Calculated properties

Formula & Space group & System & Functional & Remark & Result & experiment \\
\hline
CrTiCN & R3m, #160 & at 7.5 GPa & r2SCAN meta-GGA & - & magnetic moment 0.62 μB/atom & - \\
BaTiSe3 & P4mm, #99 & - & WC & - & volume 25.1 Å³/atom & - \\
CsHS & P2_1/m, #11 & - & AM05 & without LO-TO splitting & highest zone-center phonon 2595 cm-1 & - \\
MnCoGa & I4mm, #107 & - & PET-OMat-S (machine-learned potential) & without LO-TO splitting & highest zone-center phonon 257 cm-1 & - \\
MnRuNiAl & F-43m, #216 & +0.75% uniaxial strain along [001] & HSE06 hybrid DFT & - & lowest optical phonon at the zone centre (negative if imaginary) 203.1 cm⁻¹ & - \\
RbAgHfF6 & P312 & - & r2SCAN meta-GGA & - & formation energy -3.21 eV/atom & - \\
GeSiC2 & P-4m2, #115 & +2.4% biaxial strain in the (001) plane, other dimensions held & DFT (PBEsol) & - & energy relative to the unstrained cell 18.27 meV/atom; mean in-plane stress, positive in tension 10.56 GPa & - \\
NiAs-type MgO & - & - & r²SCAN+SOC & - & calculated band gap 5.37 eV & MgO (Fm-3m): band gap = 7.8 eV \\
Li3PTeSe3 & Cm, #8 & - & HSE06 hybrid DFT & without LO-TO splitting & highest zone-center phonon 439 cm-1 & - \\
W2IrPt & I4/mmm, #139 & - & vdW-DF-cx & - & volume 14.9 Å³/atom & - \\
Ba2SeH2 & I4/mmm, #139 & - & PET-OMat-S+D3(BJ) (machine-learned potential) & - & lowest optical phonon at the zone centre (negative if imaginary) 67.97 cm⁻¹ & - \\
LaZrTaO6 & P-31c, #163 & - & evGW@r²SCAN & - & calculated smallest direct gap 7.276 eV & - \\